Simulation summary

AgCd$_{2}$AlSe$_{4}$ (I$\bar{4}$2m, tetragonal)
functional: r2SCAN+rVV10
energy of the next band above the CBM at the same k-point, relative to the CBM: 1.85 eV
smallest energy separation to the next band among states near the valence band maximum: 0.11 eV
hole effective mass in the lightest direction: 1.21 mₑ
effective hole mass m$_{h}$* along the direction of largest mass: 1.41 mₑ
splitting between the spin-up and spin-down valence band maxima: 0.00 eV
energy separation between the highest and second-highest valence bands at the VBM k-point: 0.18 eV

NdZnAsO (P4/nmm, tetragonal)
functional: HSE06
remark: 4f levels left out
calculated direct gap E$_{g}$^dir: 1.64 eV
calculated E$_{g}$^SOC: 1.53 eV
observed: optical gap 1.9 eV (roughly, at an unstated temperature, by optical measurement), band gap 1.9 eV (optical)

In$_{3}$Se$_{2}$ (R$\bar{3}$m, rhombohedral)
functional: r2SCAN+rVV10
volume: 26.4 A^3/atom

AgZn$_{3}$InS$_{5}$ (P1, triclinic)
functional: DD-r2SCANH with spin-orbit coupling
minimum direct energy gap less the fundamental gap with the dielectric-dependent hybrid DD-r²SCANH: 0.00 eV

YPdCu (011) surface (Cmcm, orthorhombic)
functional: r²SCAN
γ$_{surf}$: 1.18 J/m^2

Cu$_{2}$CdGeSe$_{2}$S$_{2}$ (C2, monoclinic), Cu-on-Cd antisite
functional: r2SCAN, against HSE06's band edges
acceptor level position above E$_{v}$: 0.06 eV
min(E$_{T}$ − E$_{V}$, E$_{C}$ − E$_{T}$) for the deepest defect level: 0.06 eV

Y$_{4}$Te$_{3}$ (Cmmm, orthorhombic)
functional: r²SCAN
ρ$_{calc}$: 5.63 g/cc
signed distance to the hull of all other phases (positive above): 114 meV per atom
cohesive energy of the solid: 4.55 eV/atom
D(E$_{F}$): 0.64 per eV per atom

SrAgBi (11$\bar{2}$4) surface (P6$_{3}$/mmc, hexagonal)
functional: r2SCAN+rVV10
γ$_{surf}$: 0.74 J/m^2

defect chalcopyrite cadmium indium telluride
functional: r²SCAN
volume: 36.4 A^3/atom
observed: volume 34.10 Å³/atom (diffraction)

Mg4HgS5 (Cmc21)
functional: HSE06
volume: 23.3 A^3/atom

Ti3Rh2 (P4/mmm)
functional: r²SCAN
G: 37 GPa
Young's modulus: 105 GPa

Ca$_{4}$Al$_{2}$Si$_{2}$O$_{11}$ (C2, monoclinic)
functional: DD-r2SCANH
minimum direct energy gap less the fundamental gap with the dielectric-dependent hybrid DD-r²SCANH: 0.00 eV

Sc8C2N3 (C2/m)
functional: r²SCAN
volume: 15.1 A^3/atom

Zr$_{6}$AlTe$_{2}$ (P$\bar{6}$2m, hexagonal)
functional: r2SCAN, for its lowest face
surface energy: 1.16 J/m^2
WF: 3.60 eV

Ba$_{2}$InO$_{4}$ (I4/mmm, tetragonal)
functional: r2SCAN+rVV10
calculated bandgap: 0.00 eV

InSnO$_{2}$ (R$\bar{3}$m, rhombohedral)
functional: r²SCAN
remark: with most of the surface rearranged
elongation of the crystal's equilibrium form: 1.01
ECS flatness: 1
surface area fraction of the dominant form on the equilibrium crystal shape: 87 %
surface energy weighted by Wulff facet area fractions: 0.508 J/m^2
energy of formation for a particle 5 nanometres in size: -1.330 eV/atom
Wulff shape sphericity Ψ: 0.85

CuCdGaTe$_{3}$ (Cm, monoclinic)
functional: HSE06
total magnetic moment per atom: 0.00 Bohr magnetons per atom

Ge$_{5}$As$_{2}$Te$_{8}$ (C2, monoclinic)
functional: r2SCAN+rVV10
E$_{f}$: -0.02 eV/atom

pseudobrookite magnesium dititanate, Co dopant on a Mg site
functional: the study of a defect in HSE06 (with r2SCAN's lattice and size correction)
donor level below the CBM (HSE06): 2.72 eV
HSE06 depth of the defect's deepest level from the nearer band edge: 1.78 eV

KAu$_{3}$Sn$_{3}$ (Pmmn, orthorhombic)
functional: r²SCAN
total magnetic moment per atom: 0.00 Bohr magnetons per atom

In$_{2}$Bi (10$\bar{1}$2) surface (P6$_{3}$/mmc, hexagonal)
functional: r2SCAN+rVV10
WF: 4.10 eV

La$_{2}$SnO$_{5}$ (Pnma, orthorhombic)
functional: HSE06
E$_{f}$: -2.88 eV/atom

Zr$_{4}$FeZn$_{3}$ (110) surface (Im$\bar{3}$m, cubic), slab: large
functional: RPBE
DFT (RPBE) adsorption energy for H*: -0.83 eV

SmGeO (R-3m)
functional: r²SCAN
E$_{f}$: -2.32 eV/atom

Ag$_{2}$HgSe$_{2}$ (C2/m, monoclinic), neutral Ag vacancy, Ag-rich growth conditions
functional: r²SCAN
formation energy E$_{f}$: 0.94 eV

Sr2Bi2S5 (Pnma)
functional: HSE06
calculated direct gap E$_{g}$^dir: 1.87 eV
calculated E$_{g}$^SOC: 1.35 eV

Ag$_{8}$Hg$_{8}$FeSb$_{7}$Se$_{16}$ (P1, triclinic)
functional: r2SCAN+rVV10
total magnetic moment per atom: 0.00 Bohr magnetons per atom

Al9Co2Na(10-11) surface (P6/mmm), spin polarization neglected
functional: r²SCAN
WF: 3.80 eV

CrB-type HfPt
functional: r²SCAN
total magnetic moment per atom: 0.00 Bohr magnetons per atom

Pd$_{13}$Al$_{2}$ ($\bar{2}$11) surface (P$\bar{1}$, triclinic)
functional: r²SCAN
γ$_{surf}$: 1.53 J/m^2

Bi$_{3}$SbS$_{6}$ (P2$_{1}$/m, monoclinic)
functional: r2SCAN+rVV10
S vacancy formation energy E$_{vac}$ at the surface: 1.57 eV

Ag$_{2}$HgSnSe$_{4}$ (I$\bar{4}$2m, tetragonal)
functional: HSE06
calculated bandgap: 0.38 eV